Simulation summary

LAK predicts that RaAg2SiS4 in I222, orthorhombic ([010], [001] shear strain component = +2.4%) has a computed direct band gap of 2.289 eV.

MACE-MPA-0 (machine-learned potential) gives Cs6O2ClBr in Cmmm an average volume per atom of 38.3 A^3/atom.

HSE06 hybrid DFT predicts that NaSO4 in P-1, triclinic has a computed direct band gap of 6.707 eV and an optical transition energy (median) of 14.49 eV.

DFT (PBEsol) predicts that FeCo3 in Pmmn (remark: doubtful: the run may have ended in a false, metastable or unconverged electronic or spin state) has a mass per unit volume of 9.415 g/cm^3, an average distance from each atom to its closest neighbor of 2.422 Å, a lattice parameter a of 3.947 Å, a unit-cell parameter b of 4.884 Å, a lattice constant c of 8.512 Å and an average distance from the Co site to its 12 nearest neighbors of 2.439 Å.

r2SCAN meta-GGA predicts that CsMg2Zn2As3 in Pmmm has a lattice parameter a of 4.211 Å, a unit-cell parameter b of 4.412 Å, a lattice constant c of 10.80 Å, a mass per unit volume of 4.445 g/cm^3 and an average distance from each atom to its closest neighbor of 2.714 Å.

PET-OMat-S (machine-learned potential) gives IrNi3Cu3Al in R3m an enthalpy of formation of -0.06 eV/atom.

SOGGA gives Ta3CrAl2C2 in P3m1, trigonal (ε_biax = +3% in the (0001) plane) an average volume per atom of 13.8 A^3/atom.

r2SCAN meta-GGA gives NbNi4 in R-3m, rhombohedral a bulk modulus K of 189 GPa.

HISS gives UFe4Si4 in I4/m, tetragonal (remark: not the ground state) a computed band gap Eg of 0.00 eV.

When unstrained Al2O3 (θ, C2/m) is measured, the band gap is 7.4 eV. DFT (PBEsol) gives θ-Al2O3 (uniaxial [100] strain of +2.4%) a computed band gap Eg of 4.47 eV.

PET-OMat-S (machine-learned potential) predicts that MnRhCoGe in F-43m (remark: without LO-TO splitting) has a highest optical phonon frequency at Γ of 245 cm⁻¹.

Experimentally, unstrained Li2MoF6 (P42/mnm) has a volume of 11.21 Å³/atom (diffraction). DFT (PBEsol) gives Li2MoF6 in P312, trigonal (ε_biax = -0.5% in the (0001) plane) an average volume per atom of 11.1 A^3/atom.